DFT results

triclinic MnAlO3 in P-1 by DFT (PBEsol) → largest local spin magnetic moment μ_spin 3.459 μB
rhombohedral Zr5C2N3 in R-3m by DFT (PBE) → volumetric mass density 6.920 g cm⁻³, mean NN distance 2.309 Å, lattice constant a 3.287 Å, unit-cell parameter c 40.18 Å, mean distance between the zirconium site and the 6 closest atoms 2.323 Å
tetragonal CsRbMnHgF6 in P4_2/mmc by DFT (PBEsol) (remark: doubtful) → volume per atom 17 Å3/atom
rhombohedral BiSb3SeTe5 in R3m, +1.5% [001] uniaxial strain, lateral dimensions fixed by DFT-LDA → computed band-gap energy 0.2 eV
α-PbO2-type TiO2, -1% uniaxial strain parallel to [001] by DFT-LDA → distance from oxygen to the furthest atom in its first coordination sphere 2.061 Å, strain averaged over the two transverse directions 0.331 %
diamond-cubic Ge in Fd-3m by r2SCAN meta-GGA → Poisson's ratio (Hill) 0.200, Vickers hardness HV from an empirical formula 8.302 GPa, longitudinal sound velocity vl (polycrystalline) 5.278 km/s, transverse acoustic velocity vT in polycrystalline form 3.231 km/s, Debye temperature from elastic constants 374.0 K; vs lab value: Poisson's ratio 0.28, microindentation hardness 800 kgf/mm², or 7.85 GPa (single crystal), longitudinal speed of sound 5.18 km/s (293 K), transverse speed of sound 3.1 km/s (293 K), Debye temperature 370 K (diamond structure, approximate value)
Pt4SSe4Te3 in P3m1, +1.5% biaxial strain in the (0001) plane by r2SCAN meta-GGA (remark: doubtful: the average over energy may be far from the value at the Fermi level itself, and can even change the other way) → electronic density of states near the Fermi level (within about 0.4 eV) 0.285 states/eV per atom
rhombohedral Cr2O3 in R-3c, -1% biaxial strain parallel to (10-10) by r2SCAN meta-GGA (remark: doubtful) → orientationally averaged effective hole mass (harmonic average) 2.885 m_0
trigonal ordered MoSe0.5Te1.5 in P3m1, +0.5% uniaxial strain parallel to [11-20] by rev-vdW-DF2 → E_strained − E_unstrained 0.201 meV/atom, longitudinal stress in uniaxial tension (+) or compression (−) 0.622 GPa
ZrTe2, sheet by optB88-vdW → electronic density of states near the Fermi level (within about 0.2 eV) 0.270 states/eV per atom
orthorhombic SrHfO3 in Cmcm, -1% uniaxial strain parallel to [100] by HSE06@PBE → computed Eg (direct) 5.733 eV; vs lab value: SrHfO3 (Pnma): band gap 6.1 eV (film, spectroscopic ellipsometry)
beta-GaS in P6_3/mmc, +1.5% biaxial strain parallel to (0001) by PBE+D3(BJ) → lowest zone-centre optic mode frequency (negative when imaginary) 22.68 1/cm
1T-HfSe2 in P-3m1, +1.2% shear, axes [11-20] and [0001] by PBE0 → computed band-gap energy 1.6 eV; vs lab value: unstrained HfSe2 (P-3m1): band gap 1.24 eV (300 K, transmittance and thermoreflectance)
triclinic WMoTeSe3 in P1, +2% [001] uniaxial strain, lateral dimensions fixed by HSE06@PBE → computed Eg (direct) 1.542 eV
SnSe, sheet, ε_biax = +1.2% in plane by SevenNet-0 (machine-learned potential) (remark: without LO-TO splitting) → top zone-centre optical mode 153 1/cm
Al2PAs in R3m by DFT (PBE) → volume per atom 22 Å3/atom
monoclinic Co4B3 in C2/c by DFT (PBEsol) → electron spin polarization in an energy window around EF -19.27 %, largest local spin magnetic moment μ_spin 0.246 μB
Co4HfZrSi4 in Cmmm by DFT (PBEsol) → volume per atom 13 Å3/atom
CuSn2 in I4/mmm by PBE+D3(BJ) → volume per atom 21 Å3/atom
monoclinic Tl2Ga2SbBi3 in Pm by DFT (PBEsol) → mean distance between the thallium site and the 12 closest atoms 3.608 Å
rock-salt VC in Fm-3m by SCAN → volume per atom 9 Å3/atom; vs lab value: volume 9.14 Å³/atom (diffraction)
CuAu-ordered CuInS2 in P-4m2, -1% uniaxial strain along [100] by DFT (PBE) (remark: without LO-TO splitting) → top zone-centre optical mode 291 1/cm; vs lab value: unstrained CuInS2 (I-42d): highest zone-centre phonon 328 cm⁻¹ (infrared spectroscopy)
monoclinic ZnGa6SiN8 in Pm, at 9 gigapascals by GFN1-xTB (tight binding) → volume per atom 12 Å3/atom
orthorhombic BaBr2, at 8 gigapascals by SevenNet-0+D3(BJ) (machine-learned potential) (remark: doubtful: it relaxed to a cell whose proportions differ from the given one's by over 8%) → volume per atom 28 Å3/atom; vs lab value: BaBr2 (Pnma) at ambient pressure: volume 33.90 Å³/atom (diffraction)
HfPbSi2N4O2 in P1 by DFT (PBE) → computed Eg (direct) 1.484 eV
tetragonal PbZrO2Se in P4/mmm, at 5 gigapascals by DFT (PBEsol) (remark: without LO-TO splitting) → top zone-centre optical mode 456 1/cm
rhombohedral Li2VNbO6 in R3 by revPBE → heat of formation -2.4 eV/atom
AlMoN2 in P-3m1 by DFT (PBEsol) → heat of formation -0.9 eV/atom
CsCl-type MgAu, -3% biaxial strain parallel to (111) by revPBE+D3(BJ) → volume per atom 16 Å3/atom; vs lab value: unstrained MgAu (Pm-3m): volume 17.31 Å³/atom (diffraction)
tetragonal BaCuTiO4 in I4mm, at 2 gigapascals by DFT (PBEsol) → electronic density of states near the Fermi level (within about 0.2 eV) 0.092 states/eV per atom
Fe3Au3O8 in R32, -3% biaxial strain in the (0001) plane by DFT (PBE) → volume per atom 12 Å3/atom
cubic perovskite LaAlO3, +4.5% biaxial strain parallel to (111) by LAK → orientationally averaged effective hole mass (harmonic average) 0.999 m_0, E_strained − E_unstrained 59.07 meV/atom, average in-plane normal stress (+ tensile, − compressive) 18.27 GPa